At the rev-vdW-DF2 level, an isolated sheet of hexagonal BP (P63/mmc) (1L) shows a heat of formation of 0.08 eV/atom. According to r²SCAN, the (010) surface plane of monoclinic Cd3ZnTe4 (Cm) (d_slab = 9.0 Å) has an ionization potential of 5.62 eV. At the GGA-PBE level, the point defect Pb(Tl) in alpha-Tl (-1% biaxial strain in the (0001) plane, 1/36 doping) shows a length of lattice vector a of 3.581 Å, a cell parameter along the c axis of 5.627 Å, an average distance from the dopant site to its 12 nearest neighbors of 3.531 Å and a ΔV_atom/V_atom of -0.131 %. According to HSEsol, an isolated sheet of 1T-SnSe2 (P-3m1) (number of layers: 5) has a calculated bandgap energy of 1.10 eV. Measurements on bulk SnSe2 (trigonal, P-3m1) find a band gap of 0.97 eV (indirect). At the r2SCAN+D3(BJ) level, a sheet of AgP2BiSe6 (R-3) (1 layer) shows a cleavage energy of 0.29 J/m2. According to WC, the neutral point defect V(Ge) (site 1 of 3) in monoclinic Ge5Si9 (C2) (Si-rich limit, 28-atom supercell) (remark: doubtful: it includes the strain energy of another functional's geometry) has a formation energy E_f of 3.58 eV. At the GGA-PBE level, L10 CoPt (P4/mmm) shows a magnetic moment per atom of 1.13 μB/atom. When it is measured, the net moment is 1.2 μB/atom. According to GGA-PBEsol, PdPtTe2 (P21/m) has a DOS near EF (about ±0.4 eV) of 0.486 states/eV per atom. At the GGA-PBE level, Cu substituting for Co in CoPtSi2 (Pmc21) (1 in 8) shows an energy of substitution of 1.34 eV. At the HSE06 level, Li2Sr6SbAsO12 (R-3) shows a calculated bandgap energy of 4.87 eV. At the MACE-MPA-0 (machine-learned potential) level, tetragonal MgCdTe2 (I-42d) shows an arithmetic mean of the Voigt and Reuss shear moduli of 11.87 GPa, a polycrystalline Young's modulus (Hill) of 31.76 GPa, a C11 of 42.14 GPa, a C12 of 27.95 GPa, a C13 of 28.11 GPa and a C33 of 41.29 GPa. At the GGA-PBEsol level, the (11-20) surface of HfMoN2 (P-6m2) (8.9 Å film) shows an E_vac − EF of 3.97 eV. At the GGA-PBE level, the (110) surface of MnZn (Pm-3m) (4.2 Å film) (remark: not the ground state; doubtful) shows a spin polarization near the Fermi level of -63.02 %. According to LDA, the (11-20) surface of CaFI (P63/mmc) (8.3 Å film) has an ionization potential of 5.64 eV. According to PBE+D4, Li2Zn (R3m) has a DOS near EF (about ±0.2 eV) of 0.385 states/eV per atom and an average electron speed at the Fermi level of 8.765 10⁵ m/s. According to GGA-PBEsol, a substitutional vanadium impurity at the titanium site (site 2 of 2) in orthorhombic La2Ti2O7 (Cmc21) (sublattice concentration 1/8) has a calculated width of the largest electronic gap close to EF of 2.110 eV and a calculated occupied-unoccupied gap of 0.450 eV. Measurements on undoped La2Ti2O7 (monoclinic perovskite, P21) find a band gap of 3.8 eV. At the GGA-PBEsol level, tetragonal HfTaC2 (P4/mmm) (remark: without LO-TO splitting) shows a maximum zone-center phonon frequency (no LO-TO splitting) of 643 cm^-1. At the RPBE level, TaTiZnSi (Fmmm) (remark: doubtful: it includes the strain energy of another functional's geometry) shows a heat of formation of -0.21 eV/atom. According to GGA-PBEsol, Ruddlesden-Popper Ba2PbO4 has a V/N of 17.5 Å^3/atom. Experiment gives it a volume of 17.53 Å³/atom (diffraction). At the LDA level, the neutral point defect V(O) (5-fold site) in tetragonal K3NbO8 (I-42m) (24-site supercell) shows a calculated width of the largest electronic gap close to EF of 2.683 eV and a calculated occupied-unoccupied gap of 2.683 eV. At the rev-vdW-DF2 level, an isolated sheet of monoclinic WMoTe4 (C2/m) (1L) shows a heat of formation of -0.07 eV/atom. At the SevenNet-l3i5 (machine-learned potential) level, the (001) surface plane of Al (d_slab = 10.0 Å) shows a surface energy γ of 0.78 J/m2. In the lab, Al (Fm-3m) shows a mean surface energy of 1.08 J/m² (at the melting point). According to PBE+D3(BJ), orthorhombic Sn3GeSi2 (Imm2) (remark: doubtful) has a DOS near EF (about ±0.2 eV) of 0.065 states/eV per atom. At the GGA-PBE level, the neutral point defect V(Pt) in L11 PtPd (R-3m) (32-site supercell) (remark: doubtful) shows a DOS near EF (about ±0.4 eV) of 1.520 states/eV per atom.